{"compound": "ordered Ba₀.₅Sr₀.₅O₂", "space_group": "I422", "method": "PBE", "atomic volume [Å^3/atom]": 15.5}
{"compound": "CoNiSi₄", "space_group": "P4/mmm", "system": "+1% biaxial strain parallel to (001)", "method": "LDA", "atomic volume [Å^3/atom]": 12.6}
{"compound": "MnWSb₂", "space_group": "P3̄m1", "system": "at 1.5 GPa", "method": "PBE", "atomic volume [Å^3/atom]": 20.6}
{"compound": "Zr₂MoWSi₈", "space_group": "C222", "method": "MACE-MPA-0 (machine-learned potential)", "atomic volume [Å^3/atom]": 15.0}
{"compound": "Na₂CdPb", "space_group": "F4̄3m", "method": "revPBE", "atomic volume [Å^3/atom]": 27.5, "experiment": "volume 25.22 Å³/atom (diffraction)"}
{"compound": "Mg2HgS3", "space_group": "P3m1", "method": "PBEsol", "atomic volume [Å^3/atom]": 23.6}
{"compound": "1T-SnSSe", "system": "+1.5% biaxial strain parallel to (0001)", "method": "PET-MAD-S 1.6+D3(BJ) (machine-learned potential)", "atomic volume [Å^3/atom]": 24.8}
{"compound": "LiRhCuBi", "space_group": "F4̄3m", "method": "PBEsol", "atomic volume [Å^3/atom]": 15.8}
{"compound": "TiWSi4", "space_group": "Amm2", "method": "PBE", "atomic volume [Å^3/atom]": 14.2}
{"compound": "Na₄TiSiF₁₂", "space_group": "R3̄m", "method": "PBEsol", "atomic volume [Å^3/atom]": 12.5}
{"compound": "rhombohedral Sb", "space_group": "R-3m", "system": "+2.4% biaxial strain in the (0001) plane", "method": "r2SCAN", "atomic volume [Å^3/atom]": 32.1, "experiment": "unstrained Sb (R-3m): volume 30.14 Å³/atom (diffraction)"}
{"compound": "B₄N₃As", "space_group": "P3m1", "method": "SCAN", "atomic volume [Å^3/atom]": 7.5}
{"compound": "Y₂In₃GaN₆", "space_group": "Cm", "method": "PBEsol", "atomic volume [Å^3/atom]": 15.5}
{"compound": "D03 Fe₃Ga", "method": "PBE", "atomic volume [Å^3/atom]": 11.9, "experiment": "Fe3Ga (Pm-3m): volume 12.67 Å³/atom (diffraction)"}
{"compound": "rutile WO2", "space_group": "P42/mnm", "method": "LDA", "atomic volume [Å^3/atom]": 10.8, "experiment": "WO2 (P21/c): volume 11.09 Å³/atom (diffraction)"}
{"compound": "BiGaTe₂H₂", "space_group": "Pmm2", "method": "PBE", "atomic volume [Å^3/atom]": 23.5}
{"compound": "HfMn₆Sn₆", "space_group": "P6/mmm", "system": "-0.75% biaxial strain parallel to (0001)", "method": "PET-OMat-S (machine-learned potential)", "atomic volume [Å^3/atom]": 17.3}
{"compound": "K₂Ge₂CS", "space_group": "P3m1", "method": "LDA", "atomic volume [Å^3/atom]": 19.5}
{"compound": "SrMnCO₂", "space_group": "Pmmm", "method": "PBEsol", "atomic volume [Å^3/atom]": 11.3}
{"compound": "MoIr", "space_group": "P3̄m1", "method": "PBEsol", "atomic volume [Å^3/atom]": 14.8, "experiment": "MoIr (Pmma): volume 14.64 Å³/atom (diffraction)"}
{"compound": "SnGeSi₂O₈", "space_group": "P3m1", "method": "r2SCAN", "atomic volume [Å^3/atom]": 20.4}
{"compound": "ZrSiC₂", "space_group": "P3m1", "system": "-1% biaxial strain parallel to (0001)", "method": "PBE", "atomic volume [Å^3/atom]": 13.3}
{"compound": "In2AlAs3", "space_group": "Cc", "method": "PBEsol", "atomic volume [Å^3/atom]": 26.3}
{"compound": "CaCdSi2O6", "space_group": "C2/c", "method": "SevenNet-0 (machine-learned potential)", "atomic volume [Å^3/atom]": 12.7}